DFT results

formula	symmetry	case	theory	remark	result	experiment
titanium monosulfide	P-6m2	(11-20) face, 11.4 Å thick layer	PBE	-	calculated band gap 0.00 eV	-
2H-WSe2	P63/mmc	-	rev-vdW-DF2	-	lattice constant a 3.303 Å; lattice constant c 13.10 Å	a = 3.282, c = 12.96 Å (2H hexagonal, quoted from earlier work)
W2Co2BP	Pmn21	-	MACE-MPA-0 (machine-learned potential)	-	volume 11.1 Å³ per atom	-
Mg2Pt3O8	R-3m	(0001) face, 14.5 Å thick layer	PBE	doubtful: it includes the strain energy of another functional's geometry	surface energy 0.71 J/m²	-
epsilon-titanium hydride	-	(101) face, 5.1 Å thick layer	r²SCAN	-	work function 4.09 eV	-
B2NP	R3m	(11-20) surface, 7.2 Å film	optB88-vdW	doubtful: it includes the strain energy of another functional's geometry	surface energy 0.71 J/m²	-
SnGeSSe	Pmc21	sheet, 2 layers	HSE06@PBE	-	calculated smallest direct gap 1.867 eV	-
Al4As3PO16	I-4	-	PBE	-	electron effective mass 0.66 electron masses	-